{"compound": "bronze-phase titanium dioxide", "system": "(100)-plane biaxial strain: +0.75%", "method": "GFN1-xTB (tight binding)", "energy difference ΔE with respect to the unstrained lattice [meV/atom]": 0.910, "mean in-plane stress σ∥ (positive = tensile) [GPa]": 1.804}
{"compound": "cubic SnO₂ (tin dioxide)", "space_group": "Fd-3m", "method": "GW (G0W0@PBE)", "calculated smallest direct gap [eV]": 3.904, "observed": "SnO2 (P42/mnm): band gap = 3.6 eV (n-type)"}
{"compound": "CrVO4-type PVO4", "space_group": "Cmcm", "system": "-2.4% uniaxial strain along [100]", "method": "PW91", "remark": "not the ground state", "highest spin moment of any atom [Bohr magnetons]": 1.909, "observed": "PVO4 (Cmcm): ordered moment = 0.8 μB (for V, at 2 K, by neutron diffraction, on a powder)"}
{"compound": "tetragonal BaNi₂As₂", "system": "under 6 GPa pressure", "method": "RPBE", "calculated energy band gap [eV]": 0.00, "observed": "BaNi2As2 (I4/mmm) at ambient pressure: band gap = 0 eV (metallic, no gap)"}
{"compound": "TaV₂ Laves phase", "space_group": "Fd-3m", "system": "(001) plane strained biaxially by +3.6%, remaining dimensions unchanged", "method": "PET-OMAD-S (machine-learned potential)", "energy difference ΔE with respect to the unstrained lattice [meV/atom]": 42.69, "mean in-plane stress σ∥ (positive = tensile) [GPa]": 12.45}
{"compound": "Ruddlesden-Popper Sr2TiO4", "space_group": "I4/mmm", "system": "at 10 GPa", "method": "PET-OMAD-S (machine-learned potential)", "remark": "without LO-TO splitting", "highest phonon wavenumber at q = 0 (without LO–TO splitting) [1/cm]": 618, "observed": "Sr2TiO4 (I4/mmm) at ambient pressure: highest zone-centre phonon = 578 cm⁻¹ (powder, Raman)"}
{"compound": "Co2OTe", "space_group": "P3m1", "method": "DFT-PBE", "total magnetic moment per atom [Bohr magnetons per atom]": 0.67}
{"compound": "monoclinic ordered In₀.₂₅Ga₀.₇₅N", "space_group": "Pm", "system": "+2% uniaxial strain parallel to [010]", "method": "SCAN", "mean atomic volume [Å³ per atom]": 12.5}
{"compound": "tetragonal ordered Zr₀.₅Ti₀.₅O₂", "space_group": "I-4m2", "method": "DFT (LDA)", "mean atomic volume [Å³ per atom]": 12.5}
{"compound": "cubic perovskite barium zirconate", "system": "(001)-plane biaxial strain: -1.5%", "method": "AM05", "effective mass of electrons [mₑ]": 0.46}
{"compound": "h-BN", "space_group": "P63/mmc", "system": "+0.75% biaxial strain in the (0001) plane", "method": "GW (G0W0@PBE)", "calculated energy band gap [eV]": 4.79, "observed": "unstrained BN (hexagonal, P63/mmc): band gap = 6.4 eV (approximate)"}
{"compound": "trigonal ordered Ge₀.₆₂₅Si₀.₃₇₅", "space_group": "P3m1", "system": "-1.2% uniaxial strain parallel to [0001]", "method": "DFT-PBEsol", "lowest zone-centre optic mode frequency (negative when imaginary) [1/cm]": 49.05}
{"compound": "rhombohedral scandium aluminum oxide (ScAl₃O₆)", "space_group": "R3", "method": "DFT-PBEsol", "compression modulus [GPa]": 218}
{"compound": "orthorhombic scandium aluminum gallium nitride (Sc₃Al₂GaN₆)", "space_group": "Pmm2", "method": "DFT-HSE06", "calculated smallest direct gap [eV]": 2.075}
{"compound": "monoclinic nickel silver copper antimonide (Ni₄AgCuSb₂)", "space_group": "Pm", "method": "DFT-PBE", "formation enthalpy [eV atom⁻¹]": 0.05}
{"compound": "willemite-II silicon nitride", "method": "DFT-PBEsol", "lowest zone-centre optic mode frequency (negative when imaginary) [1/cm]": 272.6}
{"compound": "orthorhombic potassium bismuth hafnium oxide (KBiHf₂O₆)", "space_group": "Pmm2", "method": "DFT-PBEsol", "calculated energy band gap [eV]": 3.37}
{"compound": "orthorhombic Ti₂PdPtGeSi", "space_group": "Pmm2", "method": "GW (G0W0@PBE)", "calculated smallest direct gap [eV]": 1.074}
{"compound": "HfTiO4", "space_group": "P-4m2", "method": "DFT-PBEsol", "remark": "doubtful", "mean nearest-neighbour distance [Å]": 1.971, "Ti-site bond length averaged over the 4 nearest neighbours [Å]": 1.946}
{"compound": "CuGaTi2O6", "space_group": "R3", "method": "DFT-PBE", "compression modulus [GPa]": 168}
{"compound": "tetragonal ordered HgSe₀.₄Te₀.₆", "space_group": "I-4m2", "method": "Stillinger-Weber (force field)", "mean atomic volume [Å³ per atom]": 31.4}
{"compound": "CuBr", "system": "sheet, on the lattice of CuI", "method": "DFT-PBEsol", "hole effective mass mh* harmonically averaged over directions [mₑ]": 2.002}
{"compound": "trigonal rubidium gallium vanadium fluoride (Rb₄GaVF₁₂)", "space_group": "P-3m1", "system": "-1.5% uniaxial strain parallel to [0001]", "method": "DFT-PBE", "remark": "doubtful", "hole effective mass mh* harmonically averaged over directions [mₑ]": 6.521}
{"compound": "Si2CGe", "space_group": "P-4m2", "system": "+1% uniaxial strain along [110]", "method": "DFT-r2SCAN", "mean atomic volume [Å³ per atom]": 15.2}
{"compound": "rhombohedral indium scandium oxide (In₃ScO₆)", "space_group": "R3", "system": "(0001)-plane biaxial strain: -2.25%", "method": "DFT-PBEsol", "mean atomic volume [Å³ per atom]": 12.2}
{"compound": "trigonal zirconium indium sulfide (Zr₂InS₃)", "space_group": "P-3m1", "method": "DFT-PBE", "unit-cell edge length a [Å]": 3.673, "c [Å]": 11.33, "crystal density [g cm⁻³]": 4.936, "mean nearest-neighbour distance [Å]": 2.725}
{"compound": "tetragonal intermetallic Fe₂CoCu", "space_group": "P4/mmm", "method": "EAM (force field)", "total-energy difference E − E(ordered Pmmm) [meV/atom]": 6.995}
{"compound": "β-HgS", "space_group": "F-43m", "method": "DFT-PBEsol", "compression modulus [GPa]": 60, "observed": "HgS (cinnabar): bulk modulus = 19.4 GPa (isothermal, powder XRD)"}
{"compound": "Ba2LaCu3O7", "space_group": "Pmmm", "system": "-1% uniaxial strain along [001]", "method": "DFT-PBE", "unit-cell edge length a [Å]": 3.923, "b [Å]": 3.991, "c [Å]": 11.80, "crystal density [g cm⁻³]": 6.434, "mean nearest-neighbour distance [Å]": 2.130, "min. Cu–1NN distance [Å]": 1.870, "observed": "Ba2LaCu3O7 (Pmmm): a = 3.897, b = 3.934, c = 11.791 Å (X-ray powder diffraction, on the paper's own axes)"}
{"compound": "AlB3N2P2", "space_group": "R3m", "method": "DFT-PBEsol", "mean atomic volume [Å³ per atom]": 9.9}
{"compound": "monoclinic Hf₃Zr₃SiC₂N₃", "space_group": "Cm", "system": "(001)-plane biaxial strain: -0.8%", "method": "DFT-PBEsol", "unit-cell edge length a [Å]": 5.743, "b [Å]": 9.932, "c [Å]": 5.774, "crystal density [g cm⁻³]": 9.663, "mean nearest-neighbour distance [Å]": 2.242, "min. C–1NN distance [Å]": 2.288}
{"compound": "rhombohedral ordered In₀.₅Al₁.₅O₃", "space_group": "R3", "system": "(10-10)-plane biaxial strain: +1.5%", "method": "PBE0@PBE", "calculated energy band gap [eV]": 5.76}